compound & system & functional & calculated energy band gap [eV] & observed \\
\hline
cubic lanthanum aluminate & ε_[110] = +1%, uniaxial & GW (G0W0 from PBE) & 4.58 & unstrained LaAlO3 (R-3c): band gap = 5.6 eV (single crystal, optical measurement) \\